Calculated properties

| formula | symmetry | system | theory | remark | result | observed |
|---|---|---|---|---|---|---|
| YNbSi | P4/nmm | - | HSE06 | without LO-TO splitting | highest Γ-point phonon frequency 321 1/cm | - |
| tetragonal CGe₂ | No. 119 | - | PBEsol | - | min. optical phonon freq. at Γ (imag. as negative) 86.47 1/cm | - |
| tetragonal AlGa₂InP₄ | No. 115 | - | M06-HF | - | theoretical lowest direct band-gap energy E_dir 5.973 eV | - |
| V2Co3Ni | Cmmm | - | MS-PBEl | - | electronic density of states near the Fermi level (within about 0.2 eV) 1.149 states/eV per atom | - |
| stannite Cu2HgGeS4 | I-42m | - | r2SCAN50+SOC | - | theoretical lowest direct band-gap energy E_dir 3.680 eV | Cu2HgGeS4 (high-temperature orthorhombic, Pmn21): band gap 1.6 eV |
| cubic Al₄HfTi | No. 216 | - | r²SCAN | doubtful | room-temperature resistivity 26.1 uOhm cm | - |
| In7Sn2 | P-31m | -0.8% biaxial strain in the (11-20) plane | HSE06 | doubtful | electronic density of states near the Fermi level (within about 0.2 eV) 0.411 states/eV per atom | - |
| NiAs-type CuSn | - | (101̄0) plane strained biaxially by -1.2% | HSE03 | without LO-TO splitting | highest Γ-point phonon frequency 237 1/cm | - |
| monoclinic Hf₃S₄Se₂ | No. 8 | - | rVV10 | - | B_0 38 GPa | - |
| trigonal Ge₈PbSi₃ | No. 156 | +0.75% [11̄00]/[112̄0] shear strain | r²SCAN | without LO-TO splitting | highest Γ-point phonon frequency 390 1/cm | - |
| CsCl-type MnNi | - | +0.8% uniaxial strain parallel to [110] | HSE06 | - | V/N 13.0 Å³/atom | unstrained MnNi (Pm-3m): volume 13.23 Å³/atom (diffraction) |
| rhombohedral CuLaSe₂ | No. 166 | - | HSE06 | without LO-TO splitting | highest Γ-point phonon frequency 305 1/cm | - |